Within r²SCAN, AgCuZnSiTe4 (I-4) is found to have a G of 22 GPa and a modulus of elasticity of 57 GPa.
MoO2Br2 (Cc) was studied in r2SCAN+D4, where its bulk elastic modulus equals 25 GPa.
Within a photodiode's simulation (drift-diffusion, with HSE06's gap and AMSET on r2SCAN's bands), KScW2O8 (P-3m1) is found to have a PD bandwidth of 1.11 GHz, a bandwidth × quantum efficiency of 1.11 GHz, a J_sat of 77.5 A/cm² and a QE at 193 nm of 100 %.
Ge3AsP2 (C2/m) was studied in r2SCAN+D4, where its formation enthalpy equals -0.03 eV per atom.
ScWO4 (Cmmm) was studied in r2SCAN+U, where its total magnetic moment per atom equals 0.00 μ_B/atom.
Na4Cd3In (P-4m2) was studied in r²SCAN, where its mass density equals 4.72 g/cc, its signed distance to the hull of all other phases (positive above) equals 3 meV/atom, its crystal binding energy relative to isolated atoms equals 1.40 eV per atom and its N(E_F) equals 0.36 per eV per atom.
Within HSE, Ni2Mn3O8 (Pmn21) is found to have a maximum IR mode intensity calculated with HSE06 of 1434 km/mol per formula unit, a volume-normalised total infrared band strength at the HSE06 level of 87.63 km/mol per Å³, a HSE06-calculated ratio of the strongest infrared line's strength to the summed strength of all lines of 13 % and a highest zone-centre vibrational wavenumber from HSE06, excluding the LO shift of 762 cm-1.
Within r2SCAN+U, double perovskite La2MgTiO6 is found to have an a-axis lattice thermal conductivity κ_lat at 300 K (r2SCAN+U, phonon BTE) of 4.82 W/(m K), a lattice thermal conductivity along the b axis at 300 K (BTE, r2SCAN+U) of 3.94 W/(m K), a lattice thermal conductivity along the c axis at 300 K (BTE, r2SCAN+U) of 4.76 W/(m K), a largest eigenvalue of κ_lat (r2SCAN+U, phonon BTE, T = 300 K) of 4.92 W/(m K), a mean free path at which the normalized cumulative κ_ph reaches 0.5 at 300 K in r²SCAN+U BTE calculations of 72.4 nm and a directionally averaged isotopically pure lattice thermal conductivity κ_lat at 300 K from the Boltzmann transport equation with r²SCAN+U of 4.41 W/(m K).
Ni3Pt2B2 (001) (C2/m) (without spin polarization) was studied in r²SCAN, where its work function equals 4.68 eV.
Within HSEsol, RbAgNb4P2S20 (P1) is found to have a mean atomic volume of 23.6 A^3/atom.
Within r2SCAN+U, MnPdSO6 (P-31c) is found to have a G of 74 GPa and a modulus of elasticity of 191 GPa.
α-WB (I41/amd) was studied in r²SCAN, where its formation enthalpy equals -0.38 eV per atom. Experimentally, it has a formation enthalpy of -66.1 kJ/mol (tetragonal, 298 K).
Within r²SCAN, BaAu3Cd2 (111) (Cmcm) is found to have a surface energy of 0.70 J/m^2.
La5Se4I (0001) (R-3m) was studied in r²SCAN, where its surface energy equals 0.37 J/m^2.
KTaO3 (Pm-3m) (wavelength: 589) was studied in HSE06 with independent particles, where its optical absorption coefficient at 589 nm (HSE06 bands) equals 0 per μm, its ε_∞ (HSE06-IPA) equals 4.21 and its HSE06 Abbe number equals 23.7. In the lab, it shows an electronic permittivity of 4.3 (single crystal, infrared reflectivity).
Within r²SCAN, InS (P63/mmc) is found to have a formation enthalpy of -0.71 eV per atom. In experiments on InS (Pnnm), the formation enthalpy is -138 kJ/mol.